| Formula | Symmetry | Case | lab value | Functional | Remark | Maximum zone-center phonon frequency (no LO-TO splitting) [cm-1] |
|---|---|---|---|---|---|---|
| monoclinic CaClI | C2/m | uniaxial strain ε = +1.5% along [001] | - | HSE06+D3 | without LO-TO splitting | 236 |
| tetragonal MgAg₂SnTe₄ | P4̄2m | - | - | SevenNet-l3i5 (machine-learned potential) | without LO-TO splitting | 225 |
| tetragonal ZrSiO₄ | I4̄m2 | - | ZrSiO4 (zircon, tetragonal, I41/amd): highest zone-centre phonon 1008 cm⁻¹ (Raman spectroscopy) | PBEsol | without LO-TO splitting | 1049 |
| wurtzite-stannite ZnAg₂SiS₄ | - | - | - | r2SCAN+D3(BJ) | without LO-TO splitting | 536 |
| trigonal Ga₂AlN₃ | P3m1 | uniaxial strain ε = -1.5% along [0001] | - | r2SCAN | without LO-TO splitting | 785 |
| orthorhombic V₂TaSn | Cmcm | - | - | MACE-MPA-0 (machine-learned potential) | without LO-TO splitting | 245 |
| trigonal In₂ZrF₆ | P3̄m1 | -3.6% (0001) biaxial strain | - | r2SCAN+rVV10 | without LO-TO splitting | 576 |
| trigonal Sr₃S₂Te | P3̄m1 | - | - | PET-OMAD-S+D3(BJ) (machine-learned potential) | without LO-TO splitting | 248 |
| rhombohedral ordered Cs₁.₅Li₁.₅P | R3̄m | - | - | MACE-MPA-0 (machine-learned potential) | without LO-TO splitting | 498 |
| rhombohedral ordered Mg₀.₆Zn₀.₄Se₀.₄Te₀.₆ | R3m | (101̄0) plane strained biaxially by +3%, remaining dimensions unchanged | - | r2SCAN | without LO-TO splitting | 295 |
| hexagonal Ru₇Ir | P6̄m2 | - | - | PBEsol | without LO-TO splitting | 264 |
| orthorhombic NaLi₂S₉ | Imm2 | - | - | PBEsol | without LO-TO splitting | 548 |
| rhombohedral TiSiC₂ | R3m | - | - | HSE06 | without LO-TO splitting | 844 |
| cubic Sr₃InO | Pm3̄m | in the unit cell of Ba₃InO | - | HSE06 | without LO-TO splitting | 182 |
| trigonal ordered In₀.₅Ga₀.₅Se₀.₅Te₀.₅ | P3m1 | (0001) plane strained biaxially by -1.5%, remaining dimensions unchanged | - | HSE06+D3 | without LO-TO splitting | 263 |
| monoclinic Ag₂Ga₂GeO₆ | C2/m | - | - | PET-OMAD-S (machine-learned potential) | without LO-TO splitting | 644 |